Computed values

Q: What does PET-OMat-S (machine-learned potential) give for Ge3SSe2 (C2/c) (remark: without LO-TO splitting)?
A: The top optical phonon is 178 cm⁻¹.

Q: What does r2SCAN+D3(BJ) give for La3N2 (R-3m) (lattice fixed to that of Y3N2) (remark: without LO-TO splitting)?
A: The top optical phonon is 457 cm⁻¹.

Task: estimate the MACE-MPA-0 (machine-learned potential) result for Sr2Ir2AlSi (P4mm) (under biaxial strain of -1.5% in the (001) plane) (remark: without LO-TO splitting).
Answer: top optical phonon 291 cm⁻¹

Task: estimate the hybrid DFT (HSE06) result for Pd3Se2 (R32) (remark: without LO-TO splitting).
Answer: top optical phonon 220 cm⁻¹

Q: What does hybrid DFT (HSE06) give for SrMgTaPt2 (I-4m2) (remark: without LO-TO splitting)?
A: The top optical phonon is 303 cm⁻¹.

Q: What does BEEF-vdW give for CS14 (R-3m) (under an applied pressure of 6 GPa) (remark: without LO-TO splitting)?
A: The top optical phonon is 1522 cm⁻¹.

Q: What does DFT (r2SCAN) give for BaTiAs2 (P63/mmc) (remark: without LO-TO splitting)?
A: The top optical phonon is 256 cm⁻¹.

Task: estimate the rVV10 result for H3SBr (R3m) (+3% uniaxial strain along [1-100], other dimensions held) (remark: without LO-TO splitting).
Answer: top optical phonon 2126 cm⁻¹

Q: What does DFT (r2SCAN) give for alpha-GeTe (R3m) (+1.8% shear strain between [11-20] and [1-100]) (remark: without LO-TO splitting)?
A: The top optical phonon is 158 cm⁻¹.
As measured, unstrained GeTe (rhombohedral, R3m) has a highest zone-centre phonon of 122 cm⁻¹ (A1 mode, Raman).

Task: estimate the r2SCAN+rVV10 result for HgSnSe (Cmme) (+2% biaxial strain in the (001) plane, other dimensions held) (remark: without LO-TO splitting).
Answer: top optical phonon 155 cm⁻¹

Q: What does DFT (PBEsol) give for BaCa2F6 (Immm) (remark: without LO-TO splitting)?
A: The top optical phonon is 365 cm⁻¹.

Task: estimate the DFT (PBEsol) result for SrCaPt2Mg (Imm2) (lattice fixed to that of SrCaPt2Ga) (remark: without LO-TO splitting).
Answer: top optical phonon 346 cm⁻¹

Q: What does DFT (PBEsol) give for InGa2S2 (R3m) (remark: without LO-TO splitting)?
A: The top optical phonon is 205 cm⁻¹.

Q: What does hybrid DFT (HSE06) give for β-tungstic oxide (Pbcn) (remark: without LO-TO splitting)?
A: The top optical phonon is 1113 cm⁻¹.

Q: What does DFT (PBEsol) give for Hf3TiCN2 (I4mm) (remark: without LO-TO splitting)?
A: The top optical phonon is 647 cm⁻¹.

Task: estimate the DFT (PBEsol) result for AlAs (aluminum arsenide) (under biaxial strain of -0.75% in the (001) plane) (remark: without LO-TO splitting).
Answer: top optical phonon 358 cm⁻¹
Measurements on unstrained AlAs (zinc blende, F-43m) find a highest zone-centre phonon of 363 cm⁻¹ (Raman).

Q: What does DFT (r2SCAN) give for Ru (ruthenium metal) (remark: without LO-TO splitting)?
A: The top optical phonon is 260 cm⁻¹.

Q: What does hybrid DFT (HSE06) give for MgCd4S5 (R3m) (under biaxial strain of -2.4% in the (11-20) plane) (remark: without LO-TO splitting)?
A: The top optical phonon is 384 cm⁻¹.

Q: What does optB88-vdW give for rock salt gallium(II) telluride (under biaxial strain of +1.5% in the (001) plane) (remark: without LO-TO splitting)?
A: The top optical phonon is 94 cm⁻¹.
In the lab, unstrained GaTe (monoclinic, C2/m) shows a highest zone-centre phonon of 283.8 cm⁻¹ (angle-resolved polarized Raman).

Q: What does DFT (r2SCAN) give for MoPt2-type CrNi2 (Immm) (remark: without LO-TO splitting)?
A: The top optical phonon is 288 cm⁻¹.

Task: estimate the DFT (r2SCAN) result for stannite Ag2CdSnSe4 (remark: without LO-TO splitting).
Answer: top optical phonon 227 cm⁻¹

Task: estimate the DFT (PBEsol) result for Ag2CuAsTe4 (I-4) (remark: without LO-TO splitting).
Answer: top optical phonon 191 cm⁻¹

Task: estimate the HSE12s result for Hf2CrAuC (P4/mmm) (under an applied pressure of 4 GPa) (remark: without LO-TO splitting).
Answer: top optical phonon 795 cm⁻¹

Q: What does PET-OMAD-S (machine-learned potential) give for Ga2Al2BN5 (R3m) (remark: without LO-TO splitting)?
A: The top optical phonon is 1100 cm⁻¹.